Crystal  Symmetry  System  Theory  Remark  Result  observed
orthorhombic ZrNiSb  Pnma  c > a > b  r2SCAN meta-GGA  -  lattice constant a 6.761 Å; lattice constant b 4.150 Å; lattice constant c 7.614 Å  -
Mg/Hf co-doped rocksalt GaN with 25% Mg and 25% Hf on the cation sites  -  no applied stress, one SQS realization with cell contents Ga24Mg12Hf12N48  DFT (PBEsol)  not checked against measurements  lattice constant a 4.352 Å  -
Hf0.5Zr0.5O2:Ti (Pca2₁, Ti on 6.25% of cation sites)  -  (001) epitaxial film, -2% biaxial strain, alloy modeled by one Hf15Zr15Ti2O64 SQS  DFT-LDA  not checked against measurements  lattice constant a 5.082 Å; lattice constant b 4.876 Å; lattice constant c 5.070 Å  -
rock salt GaN with Mg on 16.7% of the cation sites and Nb on 8.33% of the cation sites  -  stress-free, one quasi-random Ga36Mg8Nb4N48 cell  r2SCAN+rVV10  not checked against measurements  lattice constant a 4.259 Å  -
Lu-substituted wurtzite GaN (25% cation-site substitution)  -  no applied stress, one SQS realization with cell contents Ga36Lu12N48  HSE06 hybrid DFT  not checked against measurements  lattice constant a 3.325 Å; lattice constant c 5.255 Å  -
wurtzite AlN with Y on 33.3% of the cation sites  -  (0001) film at -2% biaxial strain, one quasi-random Al32Y16N48 cell  r2SCAN meta-GGA  not checked against measurements  lattice constant a 3.283 Å; lattice constant c 5.291 Å  -
SrZn11  I41/amd  -  r2SCAN meta-GGA  -  lattice constant a 10.594 Å; lattice constant c 6.797 Å  a = 10.749, c = 6.899 Å (298 K, diffraction)
layered hexagonal (held flat) AlN with Zr on 12.5% of the cation sites and compensating vacancies on 4.17% of the cation sites  -  stress-free, one quasi-random Al40Zr6N48 cell  DFT (PBEsol)  not checked against measurements  lattice constant a 3.360 Å; lattice constant c 4.244 Å  -
tetragonal LuCu4Al8  I4/mmm  -  r2SCAN meta-GGA  -  lattice constant a 8.710 Å; lattice constant c 5.061 Å  -
perovskite BaTiO3 with 1 Ti replaced by Al and 1 O by F in a supercell of 8 formula units  -  lowest-energy config. found, stress = 0, SG Cm, pseudocubic a ≤ b ≤ c  DFT (PBEsol)  not checked against measurements  lattice constant a 3.947 Å; lattice constant b 3.947 Å; lattice constant c 4.042 Å; volume per formula unit 62.96 Å³; mean bond angle at the anions that join octahedra 174.4 degrees; largest deviation of a cell angle from 90° 0.1 degrees  -
cubic ZrCu2Zn  Fm-3m  -  RPBE  -  lattice constant a 6.282 Å  a = 6.18 Å (diffraction)
(100)-oriented TiO2/HfO2 superlattice in the rutile structure  -  alternating 1 and 3 cation layers, zero stress, space group P2, axes of the ideal rutile cell  r2SCAN+rVV10  not checked against measurements  lattice constant a 4.759 Å; lattice constant b 4.757 Å; lattice constant c 3.182 Å; volume per formula unit 36.01 Å³; largest deviation of a cell angle from 90° 0.8 degrees  -
CsCl-type MgRh  -  -  r2SCAN meta-GGA  -  lattice constant a 3.090 Å  a = 3.099 Å (diffraction)
wurtzite Al0.417In0.583N, 180° domain wall, (10-10) wall plane  -  zigzag IDB*, single disorder realization, 216 sites  r2SCAN+rVV10  -  lattice constant a (of a single domain) 3.343 Å; lattice constant c (of a single domain) 5.425 Å  -
hexagonal BaPdAs  P-6m2  -  RPBE  without dispersion, so weakly bound layers or chains may lie too far apart  lattice constant a 4.434 Å; lattice constant c 4.856 Å  -
polar o-ZrO2 with 3.12% of the cations replaced by Mg and 1.56% of the O sites left vacant as compensation  -  (111) epitaxial film, +3% biaxial strain, alloy modeled by one Zr31MgO63 SQS  DFT-LDA  not checked against measurements; the polar phase is strongly distorted  lattice constant a 5.228 Å; lattice constant b 5.088 Å; lattice constant c 5.079 Å  -
rock salt GaN with Zr on 12.5% of the cation sites and compensating vacancies on 4.17% of the cation sites  -  stress-free, one quasi-random Ga40Zr6N48 cell  r2SCAN+rVV10  not checked against measurements  lattice constant a 4.281 Å  -
layered hexagonal (held flat) Al0.67Sc0.33N with Zn on 18.8% of the cation sites and compensating vacancies on 6.25% of the N sites  -  stress-free, one quasi-random Al23Sc16Zn9N45 cell  r2SCAN+rVV10  not checked against measurements  lattice constant a 3.481 Å; lattice constant c 4.297 Å  -
Zn/O co-doped Al0.75Sc0.25N (2.08% Zn on metal sites, 2.08% O on anion sites) constrained to the flat-layered hexagonal geometry  -  no applied stress, one SQS realization with cell contents Al35Sc12ZnN47O  DFT (PBEsol)  not checked against measurements  lattice constant a 3.403 Å; lattice constant c 4.248 Å  -
layered hexagonal (held flat) GaN  -  stress-free  DFT-LDA  -  lattice constant a 3.278 Å; lattice constant c 4.679 Å  -
polar o-Hf0.75Zr0.25O2 with 3.12% of the cations replaced by Sr and 1.56% of the O sites left vacant as compensation  -  no applied stress, one SQS realization with cell contents Hf23Zr8SrO63  r2SCAN meta-GGA  not checked against measurements  lattice constant a 5.269 Å; lattice constant b 5.046 Å; lattice constant c 5.092 Å  -
tetragonal TaAl3  I4/mmm  Al3Ti-type structure  r2SCAN meta-GGA  -  lattice constant a 3.833 Å; lattice constant c 8.496 Å  -
lanthanum-doped GaN, hexagonal BN-like polymorph with planarity enforced, 4.17% cation-site doping  -  no applied stress, one SQS realization with cell contents Ga46La2N48  DFT (PBEsol)  not checked against measurements  lattice constant a 3.347 Å; lattice constant c 4.760 Å  -
wurtzite Al0.83Sc0.17N with Lu on 8.33% of the cation sites  -  stress-free, one quasi-random Al36Sc8Lu4N48 cell  DFT-LDA  not checked against measurements  lattice constant a 3.217 Å; lattice constant c 4.966 Å  -
FeSi-type PdAl  -  -  r2SCAN meta-GGA  -  lattice constant a 4.8655 Å  a = 4.867 Å (FeSi type (B20), high-temperature phase)
hexagonal LaRh3  P63/mmc  -  r2SCAN meta-GGA  -  lattice constant a 5.318 Å; lattice constant c 17.704 Å  a = 5.305, c = 17.59 Å (CeNi3 type, low-temperature form, X-ray diffraction)
wz-ZnO:Li,In with 8.33% Li and 8.33% In as percentages of all cation sites  -  no applied stress, one SQS realization with cell contents Zn40Li4In4O48  DFT-LDA  not checked against measurements  lattice constant a 3.218 Å; lattice constant c 5.130 Å  -
lutetium-doped GaN, hexagonal BN-like polymorph with planarity enforced, 16.7% cation-site doping  -  in-plane lattice fixed to that of wurtzite (0001) at -2% biaxial strain, one Ga40Lu8N48 special quasirandom structure  DFT-LDA  not checked against measurements  lattice constant a 3.173 Å; lattice constant c 5.500 Å  -
sphalerite-type AlN with Zn and Ti occupying 12.5% and 12.5% of the cation sublattice, respectively  -  no applied stress, one SQS realization with cell contents Al36Zn6Ti6N48  r2SCAN meta-GGA  not checked against measurements  lattice constant a 4.424 Å  -
YRu2Si2  I4/mmm  -  RPBE  -  lattice constant a 4.2009 Å; lattice constant c 9.6577 Å  a = 4.158, c = 9.546 Å (ThCr2Si2-type body-centered tetragonal, quoted experimental structure)
wz-Al0.67Sc0.33N:Zn,Ti with 2.08% Zn and 2.08% Ti as percentages of all cation sites  -  no applied stress, one SQS realization with cell contents Al30Sc16TiZnN48  DFT (PBEsol)  not checked against measurements  lattice constant a 3.278 Å; lattice constant c 4.965 Å  -
gallium-doped Al0.75Sc0.25N, hexagonal BN-like polymorph with planarity enforced, 8.33% cation-site doping  -  in-plane lattice fixed to that of wurtzite (0001) at +2% biaxial strain, one Al32Sc12Ga4N48 special quasirandom structure  DFT (PBEsol)  not checked against measurements  lattice constant a 3.294 Å; lattice constant c 4.404 Å  -